Calculated properties

Experimentally, Hf5Ge3 (P63/mcm) has a = 7.938, c = 5.549 Å. When Hf5Ge3 (space group P63/mcm) is calculated with DFT-r2SCAN, the lattice parameter a is 7.956 Å and the c-axis lattice parameter is 5.533 Å. When CaNb₂IrPt (space group Fmm2, orthorhombic) is calculated with DFT-r2SCAN, the Debye temperature from elastic constants is 282.2 K. When the (010) surface of Ti₃Ru₃Ni₂Al₂ (space group Amm2, orthorhombic) (film 8.3 angstroms in thickness) is calculated with HSEsol (remark: doubtful: it includes the strain energy of another functional's geometry), the surface energy is 2.56 J/m^2. We ran DFT (LDA) on PdPtSn₄ (space group P4/mmm, tetragonal) (remark: doubtful: it includes the strain energy of another functional's geometry) and found that its energy of mixing ΔE_mix (reference states: PtSn₂ and PdSn₂, both in space group Fm-3m) is 4.123 meV atom⁻¹. We ran HSEsol on Be₃HgZn₂Te₆ (space group Cm, monoclinic) and found that its calculated bandgap energy is 1.48 eV. When the (11-20) surface of Np₂NSb (space group R-3m, rhombohedral) (film 8.3 angstroms in thickness) is calculated with DFT (LDA) (remark: doubtful: the result may have an error that comes from the set-up or the analysis), the maximum local spin moment is 3.020 μB. We ran DFT-PBEsol on MgFeAlO₄ (space group Imma, orthorhombic) and found that its maximum local spin moment is 3.914 μB. We ran HSE12s on Fe₅Co₇ (space group P3m1, trigonal) and found that its density of electronic states g(E) within roughly 0.4 eV on either side of the Fermi level is 0.349 states/eV per atom, its spin polarisation of the electronic states near the Fermi level is -38.79 % and its maximum local spin moment is 3.525 μB. We ran r2SCAN+rVV10 on the (110) surface of Pd4NiAl5 (space group P4/mmm) (8.5 Å film) and found that its surface energy is 1.63 J/m^2. We ran DFT-r2SCAN on a gold-for-copper substitution (site 2 of 2) in BaCu₃O₄ (space group Cmmm, orthorhombic) (1 of 12 replaced) (remark: doubtful: it includes the strain energy of another functional's geometry) and found that its substitution energy is 0.98 eV. When an iridium-for-rhodium substitution in TiRhAl₅ (space group P4/mmm, tetragonal) (1 of 4 replaced) is calculated with PBEsol+DMFT, the highest long-lived on-site d-electron moment in the paramagnetic (PM) phase is 0.171 μB and the max. d-shell μ_inst is 1.656 μB. We ran DFT-PBEsol on the (100) surface of HfO₂ (space group Pbcn, orthorhombic) (film 9.8 angstroms in thickness) and found that its surface energy is 1.90 J/m^2.